DFT results

Crystal & Space group & Case & Functional & Remark & Result & experiment \\
\hline
BaSrRu$_{2}$O$_{6}$ & Imm2 & -2% biaxial strain in the (001) plane & HSE06 & - & computed VBM–CBM gap 0.00 eV & - \\
CO2 & P63/mmc & - & LDA & - & electron effective mass 1.36 mₑ & - \\
HfS2 & - & sheet & LAK & - & conduction band minimum below the vacuum level 4.91 eV & - \\
MnPS$_{3}$ & C2/m & - & GGA-PBE & not the ground state & magnetic moment 0.99 μ_B/atom & - \\
CuO & P4$_{2}$/mmc & +2% uniaxial strain along [110], other dimensions held & GGA-PBEsol & - & computed VBM–CBM gap 0.00 eV & - \\
ordered Ga$_{0.5}$Al$_{0.5}$N & P3m1 & - & LDA & - & computed minimum direct band gap 3.034 eV & - \\
HfSSe & P$\bar{6}$m2 & at 1 GPa & PBE+D3(BJ) & doubtful & unit-cell parameter c 12.13 Å & - \\
Th$_{2}$Tl & I4/mcm & - & SevenNet-l3i5 (machine-learned potential) & without LO-TO splitting & highest optical phonon frequency at Γ 136 cm^-1 & - \\
RhPtAl$_{2}$ & P4/mmm & - & GGA-PBEsol & - & ρ 10.63 g/cc; ⟨d$_{NN}$⟩ 2.607 Å; a-axis length 3.091 Å; unit-cell parameter c 5.752 Å; mean distance d$_{avg}$ of the 8 nearest atoms from the Pt site 2.636 Å & - \\
BaSrTi$_{2}$O$_{6}$ & P4/mmm & +0.5% uniaxial strain along [001] & r2SCAN+D3(BJ) & - & computed VBM–CBM gap 2.21 eV & Ba0.5Sr0.5TiO3 (alloy, Pm-3m): optical gap = 3.96 eV (film) \\
ordered In$_{0.5}$Al$_{0.5}$N & R$\bar{3}$m & - & PET-MAD-S 1.6 (machine-learned potential) & without LO-TO splitting & highest optical phonon frequency at Γ 695 cm^-1 & - \\
VTiCN & R3m & +1.2% uniaxial strain along [0001] & r²SCAN & - & D(E) averaged from about 0.2 eV below to about 0.2 eV above E$_{F}$ 0.414 states/eV per atom; average v$_{F}$ 4.282 10⁵ m/s; strain-induced change in total energy 1.927 meV atom⁻¹; tension-positive uniaxial stress 6.005 GPa & - \\
WMoO6 & P21/m & -3% uniaxial strain along [001] & GGA-PBE & - & computed VBM–CBM gap 0.18 eV & - \\
InTe & P6$_{3}$/mmc & on the lattice of InSe & PET-OMat-S+D3(BJ) (machine-learned potential) & - & bulk modulus K 57 GPa & InTe (I4/mcm): bulk modulus = 28.7 GPa (high-pressure diffraction) \\
vacancy-ordered double perovskite Rb2SnCl6 & Fm-3m & -1.5% uniaxial strain along [110] & r²SCAN & doubtful & hole effective mass (harmonic mean over directions) 1.527 mₑ & - \\
KLaC$_{2}$O$_{6}$ & Cm & +3% biaxial strain in the (001) plane, other dimensions held & HSE06@PBE & doubtful & computed minimum direct band gap 7.894 eV & - \\
KNaLi$_{2}$Se$_{2}$ & P4mm & - & GGA-PBE & - & electron effective mass 0.26 mₑ & - \\
VMoGeSi3 & Amm2 & - & LDA (VWN) & - & D(E) averaged from about 0.2 eV below to about 0.2 eV above E$_{F}$ 0.373 states/eV per atom & - \\
Sb$_{3}$GaP$_{4}$ & Cm & on the lattice of In3GaP4 & GGA-PBE & - & D(E) averaged from about 0.2 eV below to about 0.2 eV above E$_{F}$ 0.400 states/eV per atom & - \\
W2HfSnS8 & C2/m & - & GGA-PBE & - & volume 22.2 Å^3/atom & - \\
Ti$_{3}$Mo$_{3}$C$_{2}$O$_{4}$ & P$\bar{3}$m1 & - & r²SCAN & - & volume 10.3 Å^3/atom & - \\
InBr & - & sheet & LDA & - & VBM depth below vacuum 5.03 eV & - \\
AgAuB₄C₄ & P2/m & - & GGA-PBE & - & volume 11.8 Å^3/atom & - \\
LiAg & Pm-3m & on the lattice of ScAg & CHGNet 0.3.0 (machine-learned potential) & - & elastic stiffness c11 2.67 GPa; elastic stiffness c12 10.15 GPa; elastic stiffness c44 9.15 GPa & - \\